First-principles data

compound  symmetry  system  method  result  experimental value
RbLaEuF6  P3  -  r²SCAN  formation energy -4.0 eV per atom  -
CsNO3 (cesium nitrate)  No. 186  -  r2SCAN+rVV10  calculated least direct gap 3.63 eV  -
PaAl3  No. 139  -  r²SCAN  shear modulus 54 GPa; Young's modulus 135 GPa  -
LiFeO2 (lithium iron(III) oxide)  No. 122  -  r²SCAN  volume 11 Å³ per atom  -
EuZr4S5  No. 187  -  GGA-PBEsol  energy to lift an f electron into the empty bands, in the Hubbard-I limit 1.0 eV  -
Y2HgF7  No. 12  -  GGA-PBE  calculated least direct gap 3.55 eV  -
NiO2 (nickel dioxide)  No. 58  -  r2SCAN+U  largest atomic moment 0.81 μB; magnetisation 0.00 T; size of the spin polarisation at Fermi level 100 %; lead of parallel spins over the best other order 57 meV per magnetic atom  -
ZrTaTc2  Fm-3m  -  r²SCAN  magnetic moment 0.0 μB per atom  -
NaFe2F5  No. 11  -  GGA-PBE  largest atomic moment 3.41 μB; magnetisation 0.00 T; lead of parallel spins over the best other order -10 meV per magnetic atom  -
Fe8P  No. 148  transition: Curie  PBE force theorem  Curie-Weiss temperature by the force theorem 1624 K; magnon bandwidth by the force theorem 738 meV; spin-wave stiffness by the force theorem 306 meV Å²  -
CuRh2O4  Fd-3m  -  GGA-PBE  volume 11 Å³ per atom  CuRh2O4 (I41/amd): volume 10.76 Å³/atom (295 K, diffraction)
NiAs-type zirconium monotelluride  -  -  r²SCAN  volume 24 Å³ per atom  volume 22.75 Å³/atom (diffraction)
TiAu4ZnGa2  No. 123  -  r²SCAN  density 13.17 g/cm³; energy above competing phases 97 meV/atom; cohesive energy 3.42 eV/atom; states at Fermi level 0.35 per eV per atom  -
Li3Sr3Ni4N4  No. 71  -  r²SCAN  calculated band gap 0.0 eV  -
AlB3O6 (aluminum metaborate)  No. 1  -  r²SCAN  calculated least direct gap 7.23 eV  -
Os2WTe3  No. 123  -  r²SCAN  volume 23 Å³ per atom  -